Calculated properties

We ran DFT (PBE) on α-quartz SiO2 (P3221) (+2% biaxial strain in the (0001) plane) and found that its static k value is 4.5. Measurements on unstrained SiO2 (quartz, P3121) find a static permittivity of 4.5 (at 1.8 GHz).

We ran DFT (PBE) on the scandium gallium oxide ScGaO3 (P6_3/mmc) (uniaxial [0001] strain of +2%) and found that its strain energy E_s is 2.762 meV per atom and its uniaxial normal stress (compression negative) is 3.981 GPa.

We ran DFT (PBEsol) on cubic ZrOS (biaxially strained by +1.5% in the (001) plane) and found that its volume is 15.5 Å³/atom. Experiment gives unstrained ZrOS (P213) a volume of 15.40 Å³/atom (diffraction).

We ran DFT (PBE) on the silver tin tungsten sulfide Ag2SnWS6 (R3) and found that its formation energy from the elements is -0.16 eV/atom.

When In3GaSbP3 (R3m) is calculated with HSE06 hybrid DFT, the calculated energy gap is 0.86 eV.

When In9Ga3Se6TeS5 (P31m) (biaxially strained by -2% in the (0001) plane) is calculated with PBE+D3(BJ), the unit-cell edge length a is 6.647 angstrom, the lattice constant c is 16.84 angstrom, the density ρ is 5.166 g/cm³, the average distance from each atom to its closest neighbor is 2.550 angstrom, the minimum first-shell distance around Te is 2.794 angstrom and the distance from tellurium to the furthest atom in its first coordination sphere is 2.794 angstrom.

When Ge7C (Cm) is calculated with MACE-MPA-0 (machine-learned potential), the volume is 20.2 Å³/atom.

We ran DFT (PBEsol) on the chromium manganese phosphide Cr2MnP3 (P-3m1) and found that its spin polarisation of the electronic states near the Fermi level is 8.73 % and its maximum spin magnetic moment on a single atom is 1.285 μB.